Calculated properties

crystal, space group, system, functional, remark, result, measured
YAlBN₃, P3m1, -, AM05, -, volume 11 Å³ per atom, -
Ba2TiSnO6, I4/mmm, on the lattice of Sr2TiSnO6, r²SCANh, -, calculated band gap 4.8 eV, -
BaZrPt₄, F4̄3m, -, GGA-PBEsol, doubtful, density of states within about 0.2 eV of the Fermi level 0.422 states/eV per atom, -
ordered SnS₁.₅Se₀.₅, P3m1, under biaxial strain of +1.5% in the (112̄0) plane, PET-OMat-S+D3(BJ) (machine-learned potential), -, volume 24 Å³ per atom, -
TaCrP2, P3m1, -, MACE-MPA-0 (machine-learned potential), -, formation energy 0.0 eV per atom, -
stannite CuZn2GaSe4, I-42m, -, LDA, -, formation energy -0.6 eV per atom, -
InSbSe₂Te, R3m, -, LDA, -, bulk modulus 42 GPa, -
InGaSc₂N₄, P4̄2m, -, WC, -, volume 14 Å³ per atom, -
ScTiCN, R3m, -, GGA-PBE, -, volume 11 Å³ per atom, -
BiLaO₃, R3c, -, GGA-PBEsol, -, density 7.904 g/cm³; mean distance to the nearest neighbour 2.288 Å; lattice constant a 6.234 Å; lattice constant c 14.82 Å; mean distance from the La site to its 6 nearest neighbours 2.427 Å, -
Sb₂Se₃, -, "isolated sheet, keeping the Sb₂S₃ lattice", LAK, -, ionization energy 5.1 eV, -
TiVMoSi₆, P2, -, r²SCAN, -, density 5.049 g/cm³; mean distance to the nearest neighbour 2.499 Å; lattice constant a 4.624 Å; lattice constant b 6.414 Å; lattice constant c 4.641 Å; β of the conventional cell 119.8 °, -
MoSTe, -, "isolated sheet, isotropic in-plane strain of +3%", GGA-PBEsol, -, calculated smallest direct gap 1.245 eV, -
L10 PdMn, -, -, GGA-PBEsol, not the ground state, volume 15 Å³ per atom, volume = 14.84 Å³/atom (diffraction)
Ag₃Cl₂Br, I4/mmm, -, PET-OMAD-S (machine-learned potential), -, bulk modulus 54 GPa, -
AuCuSn₂, P3̄1m, "ε_[11̄00] = +2.4%, uniaxial", PBE+D3(BJ), -, "density of states within about 0.4 eV of the Fermi level 0.354 states/eV per atom; energy relative to the unstrained cell 2.213 meV/atom; uniaxial stress, positive in tension 1.234 GPa", -
CuAlSSe, Pmm2, -, HSE03, -, calculated band gap 2.0 eV, -
ordered SnS₀.₅Se₁.₅, P3̄m1, "P3̄m1-type order, 25% pairs of dissimilar atoms", PBE+D3(BJ), -, volume 25 Å³ per atom, -
ZnLa₂P₂Te, P6̄m2, "+1.5% (0001) biaxial strain, out-of-plane dimension fixed", PET-MAD-S 1.6 (machine-learned potential), -, "energy relative to the unstrained cell 4.457 meV/atom; mean in-plane stress, positive in tension 1.391 GPa", -
ordered GaSb₀.₂₅As₀.₇₅, P4̄3m, "ε_[110] = -3%, uniaxial", GGA-PBEsol, -, density 5.471 g/cm³; mean distance to the nearest neighbour 2.467 Å; shortest distance from Ga to its first shell of neighbours 2.451 Å; longest distance from Ga to its first shell of neighbours 2.584 Å; mean transverse strain 0.712 %, -
LuCuSn, P6₃mc, "+1.6% (101̄0) biaxial strain, out-of-plane dimension fixed", GGA-PBE, -, density of states within about 0.2 eV of the Fermi level 0.153 states/eV per atom, -
La₈CoNi₃O₁₇, C2, -, PBE+U, -, largest spin moment on one atom 1.700 μB, -
BaSrHf₂O₆, Fm3̄m, -, PW91, -, formation energy -3.6 eV per atom, -
Cu₂AuAg, Pmm2, under biaxial strain of +0.5% in the (001) plane, GGA-PBE, doubtful, density of states within about 0.2 eV of the Fermi level 0.300 states/eV per atom, -
HfTiSiGe, Pm, -, LDA, -, density of states within about 0.2 eV of the Fermi level 0.251 states/eV per atom, -
ordered Hf₀.₅Ti₀.₅O₂, Pc, "ε_[010] = +2.4%, uniaxial", GGA-PBE, -, calculated smallest direct gap 2.853 eV, -
LiMn2Te4, Fd-3m, spins ferromagnetic, LDA, -, magnetic moment 1.0 μB per atom, -
MoNi₂Al, Fm3̄m, -, PET-OMat-S (machine-learned potential), -, lowest optical phonon at the zone centre (negative if imaginary) 122.9 cm⁻¹, -
Cu₃NbSe₃S, R3m, -, PBE+D3(BJ)-ATM, -, electron effective mass 1.11 electron masses, -
Sc3In2Al3N8, Cm, +1.5% biaxial strain in the (010) plane, GGA-PBE, -, lattice constant a 9.959 Å; lattice constant b 4.423 Å; lattice constant c 9.005 Å; density 5.235 g/cm³; mean distance to the nearest neighbour 2.107 Å; shortest distance from In to its first shell of neighbours 2.220 Å, -
Ag2CdTl, Pmm2, "-3% uniaxial strain along [100], other dimensions held", GGA-PBE, -, "density of states within about 0.2 eV of the Fermi level 0.314 states/eV per atom; uniaxial stress, positive in tension -2.587 GPa", -
Mg2HgIn2Ga, Pm, -, GGA-PBEsol, -, volume 22 Å³ per atom, -